Calculated properties

1. BeGeAs2 (space group I-42d): r2SCAN lattice thermal conductivity in its best direction at 300 K by the Boltzmann equation in r2SCAN 46.57 W/(m K)
2. BaAg₂Sn₂ (space group I4/mmm): r2SCAN formation energy -0.43 eV/atom
3. Zr₃AlC₃ (space group P6₃/mmc): r2SCAN density 5.66 g/cm³, energy above competing phases 125 meV/atom, cohesive energy 6.98 eV/atom, states at Fermi level 0.26 per eV per atom
4. copper(II) oxide (CuO) (space group C2/c): r2SCAN+U calculated least direct gap 1.62 eV
5. V₃BN (space group P3̄m1): r2SCAN formation energy -0.83 eV/atom
6. In3S4 (space group Fd-3m): r2SCAN+rVV10 shear modulus 11 GPa, Young's modulus 30 GPa
7. Ti₃O₄ (space group Cmc2₁): r2SCAN+U density 4.77 g/cm³, energy above competing phases 7 meV/atom
8. NaSr₂MgRe₂O₉ (space group P4/mmm): r2SCAN volume 12.1 Å³/atom
9. Cs2Zn3Se4 (space group Ibam): a calculation of effective masses (r2SCAN on HSE06's structure, without spin-orbit coupling) distance from the electrons' edge to the other spin's 0.00 eV, electrons' distance to the next band at their edge 0.73 eV, holes' least distance to the next band, among the states near their edge 0.00 eV, hole mass in the lightest direction 1.86 mₑ, hole mass in the heaviest direction 2.90 mₑ, distance from the holes' edge to the other spin's 0.00 eV
10. Ga4Ge3O12 (space group C2/m), (201) surface: r2SCAN surface energy 1.12 J/m2
11. Cd₃MnO₄ (space group Pm3̄m): r2SCAN+U magnetic moment 0.00 μB/atom
12. ScMn₆Si₆ (space group P6/mmm), (101̄1) face: r2SCAN surface energy 2.00 J/m2
13. thallium arsenic selenide (Tl₃AsSe₃) (space group R3m), (314̄2) face: r2SCAN+rVV10 surface energy 0.34 J/m2
14. ZnGaGeN3 (space group P21): HSE06 formation energy -0.35 eV/atom
15. CH2ClF (space group P21), (100) surface: r2SCAN+rVV10 surface energy 0.12 J/m2
16. Co₄PtGa₅ (space group R3̄m): r2SCAN shear modulus 72 GPa, Young's modulus 191 GPa
17. LiBe₂BO₄ (space group I4̄), temperature: 300, mass of: Li, mass: 21.0: Boltzmann equation in r2SCAN, with Li's mass set to 21 share of the lattice thermal conductivity that is tunnelling between modes at 300 K by the Boltzmann equation in r2SCAN, with one element's mass changed 0.38 %, share of the heat-carrying phonons' scattering that is by four-phonon collisions at 300 K by the Boltzmann equation in r2SCAN, with one element's mass changed 2.1 %, free path beyond which half of the heat is carried at 300 K by the Boltzmann equation in r2SCAN, with one element's mass changed 116.6 nm, lattice thermal conductivity along a at 300 K by the Boltzmann equation in r2SCAN, with one element's mass changed 61.86 W/(m K), lattice thermal conductivity along b at 300 K by the Boltzmann equation in r2SCAN, with one element's mass changed 61.86 W/(m K), lattice thermal conductivity along c at 300 K by the Boltzmann equation in r2SCAN, with one element's mass changed 59.69 W/(m K)
18. Cd2GaNbO6 (space group P21/c): r2SCANh calculated least direct gap 4.04 eV, calculated band gap with spin-orbit coupling 4.04 eV, density 7.19 g/cm³, energy above competing phases 21 meV/atom
19. V2Mo3O14 (space group Pc): r2SCAN+U electronic permittivity 5.41, lowest optical vibration -62 cm⁻¹, highest vibration at Γ, with the longitudinal shift 1066 cm⁻¹, largest principal Born charge of Mo 10.41 e, largest principal refractive index 2.56
20. HfSe3 (space group P21/m), (001) surface: r2SCAN+rVV10 ionization potential 5.58 eV
21. rutile niobium dioxide, (210) face: r2SCAN surface energy 1.21 J/m2
22. Sc₆Sb₂SeBr₆ (space group P3̄1m): r2SCAN density 4.41 g/cm³, energy above competing phases 22 meV/atom, cohesive energy 4.26 eV/atom, states at Fermi level 0.53 per eV per atom
23. Zn4B6O13 (space group I-43m): PBEsol volume 9.0 Å³/atom [experimental value: volume 9.08 Å³/atom (220 K, diffraction)]
24. Hf₂Zr₂CN₃ (space group R3̄m): r2SCAN, for the best-conducting or the mean polarisation (remark: above a zero of ε1 at 2.74 eV that is too damped to count) energy of the lowest plasmon for the best-conducting or the mean polarisation 16.40 eV